Ti2Cr (I4/mmm), +3% biaxial strain in the (001) plane; MACE-MPA-0 (machine-learned potential); cell volume per atom 15 A^3/atom
Co2PdNi2 (C2/m); GGA-PBEsol; cell volume per atom 11 A^3/atom
CoPt3 (P4/mmm); EAM (force field); cell volume per atom 14 A^3/atom [measured: CoPt3 (Pm-3m): volume = 14.06 Å³/atom (diffraction)]
LaInCdTeSe2 (Pm); PET-OMAD-S (machine-learned potential); cell volume per atom 31 A^3/atom
CdZrO3 (R-3); GGA-PBEsol; cell volume per atom 13 A^3/atom
MnFe6Co (P4/mmm), -0.75% uniaxial strain along [001]; GGA-PBEsol; cell volume per atom 11 A^3/atom
Ca2CdTe3 (Immm); r2SCAN meta-GGA; cell volume per atom 31 A^3/atom
La4Ge2SSe (Cmmm), at 2 GPa; r2SCAN meta-GGA; cell volume per atom 28 A^3/atom